Simulation summary

Calculations on a neutral Hg-on-Se antisite in Na2HgSe2 in I4/mmm (25-atom cell, from the pure elements) with hybrid DFT (HSE06) (remark: doubtful: it includes the strain energy of another functional's geometry) yield a ΔEf of 1.75 eV.
Calculations on LaFeAl₄ intermetallic in Pmma, no. 51 with DFT-PBEsol yield a formation energy of -0.44 eV/atom.
Calculations on a substitutional Hg impurity at the Zn site in ZnGa₂SSe₃ in P1, no. 1 (site fraction 1/5) with DFT (r2SCAN) yield an a-axis lattice constant of 5.537 Å, a lattice constant b of 5.561 Å, a length of lattice vector c of 6.656 Å, an average nearest-neighbor distance at the 4-coordinate dopant site of 2.627 Å and a relative variation of the volume per atom of 1.586 %.
Calculations on NdBi₂O₄I in P4/mmm, no. 123 with hybrid DFT (HSE06) yield a largest local spin magnetic moment μ_spin of 2.829 μ_B.
With MVS, we obtain for the (0 0 1) face of Hf₂Ir intermetallic in I4/mmm, no. 139 (20.8 Å thin film) a work function φ of 4.29 eV.
Calculations on a neutral In vacancy (site 2 of 8) in In₈N₅P₃ in Pm, no. 6 (32 atoms per supercell) with hybrid DFT (HSE06) (remark: doubtful: a label or description may not fit the structure that was computed) yield a DOS within ~0.4 eV of EF of 0.095 states/eV per atom.
Calculations on tricopper silicide (Cu₃Si) in C2/m, no. 12 with vdW-DF3-opt2 yield a DOS within ~0.4 eV of EF of 0.308 states/eV per atom.
With rev-vdW-DF2, we obtain for a substitutional Sn impurity at the Pt site (11-fold site) in diplatinum silicide (Pt₂Si) in P31m, no. 157 (site fraction 1/18) (remark: doubtful: it includes the strain energy of another functional's geometry) a ΔE_sub of 1.99 eV.
With DFT (LDA), we obtain for Pt₈GaCu₇ intermetallic in P2/m, no. 10 (two widely spaced dopants) a DOS within ~0.4 eV of EF of 0.490 states/eV per atom.
With WC, we obtain for LiBaBi intermetallic in P4/nmm, no. 129 (remark: doubtful: it includes the strain energy of another functional's geometry) a formation energy of -0.95 eV/atom.
With WC, we obtain for Si₇C in Cm, no. 8 a DOS within ~0.4 eV of EF of 0.095 states/eV per atom.
Calculations on NaCoNi₂O₆ (sodium cobalt nickel oxide) in C2/m, no. 12 with DFT-PBEsol yield a formation energy of -1.13 eV/atom.
Calculations on SnS in I4/m with rev-vdW-DF2 yield a calculated minimum direct band gap of 1.525 eV. As measured, SnS (orthorhombic layered Pmcn, Pnma) has a smallest direct gap of 1.29 eV (300 K, polarised photoluminescence).
With r²SCAN+D3(BJ)-ATM, we obtain for a substitutional Bi impurity at the Te site in Fr₂ZnTe₂ (francium zinc telluride) in C2/c, no. 15 (site fraction 1/12) a net μ_spin per cell of 1 μ_B and a largest local spin magnetic moment μ_spin of 0.334 μ_B.
With DFT (r2SCAN), we obtain for a substitutional Sc impurity at the vanadium site in A15 V₃Au (site fraction 1/24) an a-axis lattice constant of 4.866 Å, an average nearest-neighbor distance at the 14-coordinate dopant site of 2.886 Å and a relative variation of the volume per atom of 1.589 %.
With DFT (LDA), we obtain for the (0001) face of Ti₃AsSe₃ in P6₃/m, no. 176 (8.8 Å thin film) (remark: doubtful: it includes the strain energy of another functional's geometry) an E_surf of 1.20 J m⁻².
Calculations on a substitutional P impurity at the Te site in Rb₄HfTe₄ (rubidium hafnium telluride) in I-42m, no. 121 (site fraction 1/16) with hybrid DFT (HSE06) yield a calculated largest energy gap near the Fermi level of 1.697 eV, a calculated occupied-unoccupied gap of 1.088 eV, a net μ_spin per cell of 1 μ_B and a largest local spin magnetic moment μ_spin of 0.438 μ_B.
With hybrid DFT (HSE06), we obtain for V₂WSi₆ (vanadium tungsten silicide) in C222, no. 21 a DOS within ~0.2 eV of EF of 0.262 states/eV per atom.
Calculations on a substitutional Bi impurity at the Sn site (site 1 of 2) in Ba₄Sn₃O₁₀ (barium tin oxide) in I4/mmm, no. 139 (site fraction 1/6) with DFT (r2SCAN) yield a calculated occupied-unoccupied gap of 0.000 eV.
With DFT-PBEsol, we obtain for the (11-20) face of TaMo₂C (tantalum molybdenum carbide) in P6₃/mmc, no. 194 (7.5 Å thin film) a DOS within ~0.2 eV of EF of 0.855 states/eV per atom.
With r²SCAN+SOC, we obtain for ZrTiN in C2/m (remark: doubtful: it includes the strain energy of another functional's geometry) a formation energy of -1.37 eV/atom.
With rMS-RPBEl, we obtain for a (110) film of ordered PdIn₀.₅Al₀.₅ (about 9 Å thick, with zinc in place of the outermost aluminum) (remark: doubtful) a DOS within ~0.2 eV of EF of 0.403 states/eV per atom.
With GFN1-xTB (tight binding), we obtain for Pb8S2Te5Se in P2/m a polycrystalline shear wave velocity of 2.327 km s⁻¹ and a Debye temperature from elastic constants of 255.6 K.
With hybrid DFT (HSE06), we obtain for Sc₃Se₂ (scandium selenide) in Pnma, no. 62 a DOS within ~0.4 eV of EF of 0.399 states/eV per atom.
With DFT (r2SCAN), we obtain for the (0 1 0) face of InGaAl₂P₂Sb₂ in Cm, no. 8 (6.2 Å thin film) an ionization potential of 5.17 eV.
With DFT (r2SCAN), we obtain for a neutral Ta vacancy in Ta₂Pt₉Ni intermetallic in P4/mmm, no. 123 (vs. pure elements, 24 atoms/cell) a ΔEf of 3.32 eV.
Calculations on ScGa₃Al₂N₆ (scandium gallium aluminum nitride) in P2, no. 3 with DFT-PBEsol (remark: doubtful: it relaxed to a cell whose proportions differ from the given one's by over 8%) yield a median ħω of optical transitions of 6.735 eV.
Calculations on the (100) surface of Mg2SnSiAs4 in I-4 (15.0 Å film) with MACE-MPA-0 (machine-learned potential) yield an E_surf of 0.72 J m⁻².
Calculations on the (1 0 0) face of K₂CaSn₂S₄ (potassium calcium tin sulfide) in C2/m, no. 12 (13.0 Å thin film) with HISS yield an ionization potential of 4.57 eV.
Calculations on the (0 1 0) face of Nb₂Ni₂GeSi in Pmc2₁, no. 26 (21.3 Å thin film) with DFT (r2SCAN) yield a calculated energy gap of 0.00 eV.
Calculations on a substitutional Se impurity at the P site (site 1 of 3) in ordered In₀.₆Ga₀.₄P in C2, no. 5 (site fraction 1/15) with PET-OMAD-S (machine-learned potential) yield a ΔE_sub of -0.38 eV.
With hybrid DFT (HSE06), we obtain for a substitutional Nb impurity at the Ta site in Ta₂IrGa₃ intermetallic in P6₃/mmc, no. 194 (site fraction 1/12) a DOS within ~0.4 eV of EF of 0.400 states/eV per atom.